Computed values

According to MACE-MPA-0 (machine-learned potential), Ca₃BeN₂O in P4/mmm has a bulk modulus B of 95 GPa. According to PET-OMat-S (machine-learned potential), Fe3Cu in Cmcm has a bulk modulus B of 159 GPa. According to r²SCAN, KGdSeS in P2/m has a bulk modulus B of 41 GPa. At the MACE-MPA-0 (machine-learned potential) level, Ir₄HgIn₃ in P4/mmm (remark: doubtful: it relaxed to a cell whose proportions differ from the given one's by over 8%) shows a bulk modulus B of 183 GPa. According to PBEsol, Fe₂Ru₅Si in Pbam (remark: not the ground state) has a bulk modulus B of 271 GPa. At the PBEsol level, C in P4₃2₁2 shows a bulk modulus B of 418 GPa. Measurements on C (diamond, Fd-3m) find a bulk modulus of 441.8 GPa (single crystal, ultrasonic measurement). At the r²SCAN level, ZrHfSi in I4/mmm shows a bulk modulus B of 131 GPa. According to r²SCAN, YAlO₃ in R3̄c has a bulk modulus B of 213 GPa. In the lab, YAlO3 (Pnma) shows a bulk modulus of 192 GPa.